| Compound | Space group | System | measured | Theory | Remark | Result |
|---|---|---|---|---|---|---|
| RuFeCoGa | F-43m | - | - | HSE03 | - | electronic density of states near the Fermi level (within about 0.4 eV) 0.520 states/eV per atom; spin polarisation near the Fermi level -38.06 %; highest spin moment of any atom 3.273 μ_B |
| Ta₃FePt | Cmme | keeping the Ta₃FeNi lattice | - | DFT-PBEsol | - | electronic density of states near the Fermi level (within about 0.4 eV) 0.794 states/eV per atom; spin polarisation near the Fermi level -8.92 %; highest spin moment of any atom 1.902 μ_B |
| Ti₂Pt₃S₄Se₆ | P3m1 | under 8 GPa pressure | - | mBEEF | - | electronic density of states near the Fermi level (within about 0.4 eV) 0.318 states/eV per atom |
| CaAgF₄ | I4/mcm | - | - | optB88-vdW | - | electronic density of states near the Fermi level (within about 0.4 eV) 0.446 states/eV per atom |
| PuIn₂ | Cmmm | - | - | DFT-r2SCAN | not the ground state; doubtful: it relaxed to a cell whose proportions differ from the given one's by over 8% | electronic density of states near the Fermi level (within about 0.4 eV) 1.268 states/eV per atom; highest spin moment of any atom 5.332 μ_B |
| TaMnNiRh | I-4m2 | - | - | AM05 | - | electronic density of states near the Fermi level (within about 0.4 eV) 0.851 states/eV per atom; highest spin moment of any atom 2.348 μ_B |
| Sr₃V₂Se₇ | I4/mmm | - | - | DFT-r2SCAN | - | electronic density of states near the Fermi level (within about 0.4 eV) 0.563 states/eV per atom; spin polarisation near the Fermi level 68.23 %; highest spin moment of any atom 1.533 μ_B |
| NaRuFeP₂ | F222 | F222 ordered phase | - | v2-sregTM | - | electronic density of states near the Fermi level (within about 0.4 eV) 0.517 states/eV per atom |
| Pb₅ZnSTe₅ | P3m1 | keeping the Hg₅ZnSTe₅ lattice | - | DFT-PBEsol | - | electronic density of states near the Fermi level (within about 0.4 eV) 0.275 states/eV per atom |
| Sc₃In₃SnSe₈ | R-3m | - | - | DFT-PBEsol | - | electronic density of states near the Fermi level (within about 0.4 eV) 0.215 states/eV per atom |
| SbIr₇ | Fm-3m | - | - | DFT (LDA) | - | electronic density of states near the Fermi level (within about 0.4 eV) 0.755 states/eV per atom |
| AlB2-type chromium diboride | P6/mmm | - | ordered moment 0.5 μB (hexagonal C32 (AlB2-type), single crystal, for Cr, neutron scattering) | DFT-PBEsol | - | electronic density of states near the Fermi level (within about 0.4 eV) 0.681 states/eV per atom; highest spin moment of any atom 1.127 μ_B |
| NaHg | Cmcm | under 1 GPa pressure | - | DFT-r2SCAN | - | electronic density of states near the Fermi level (within about 0.4 eV) 0.361 states/eV per atom |
| Ag₄SiCO₆ | Pm | - | - | DFT-PBEsol | - | electronic density of states near the Fermi level (within about 0.4 eV) 0.119 states/eV per atom |
| Nb₄GaC₃ | P6₃/mmc | - | - | WC | - | electronic density of states near the Fermi level (within about 0.4 eV) 0.310 states/eV per atom |
| Sc₃RuCoAl₃Ga | Pm | Pm-type order, 33% pairs of dissimilar atoms | - | DFT-PBEsol | - | electronic density of states near the Fermi level (within about 0.4 eV) 0.584 states/eV per atom; total-energy difference E − E(ordered P-6) 47.88 meV/atom |